Calculated properties

With MACE-MPA-0 (machine-learned potential), we obtain for PdRuCo4Pt2 (P2/m) a formation enthalpy of 0.06 eV/atom.
Calculations on an atomically thin sheet of GaTe (gallium telluride) (biaxially strained in plane by +1%) with LDA yield an ionization potential (IP) of 5.19 eV.
With revPBE, we obtain for cubic lead titanate a calculated lowest direct bandgap of 1.671 eV.
Calculations on ordered Si0.25Ge0.75 (P-4m2) (+2.4% isotropic strain within the (001) plane) with PBE yield a calculated VBM–CBM gap of 0.00 eV.
With r2SCAN, we obtain for MgCd2Zn3O6 (Cm) ((100) plane strained biaxially by +3.6%, remaining dimensions unchanged) a calculated lowest direct bandgap of 0.929 eV.
Calculations on LiFeMn2O6 (R3) with PBEsol yield a formation enthalpy of -1.75 eV/atom.
Calculations on YInGa4N6 (Cm) (+3.6% biaxial strain in the (010) plane, other dimensions held) with HSE06@PBE yield a calculated VBM–CBM gap of 2.01 eV.
Calculations on Heusler Ni2MnSn (Fm-3m) with LDA yield a formation enthalpy of -0.09 eV/atom. In the lab, it shows a formation enthalpy of -118.8 kJ/mol (298 K, direct reaction calorimetry).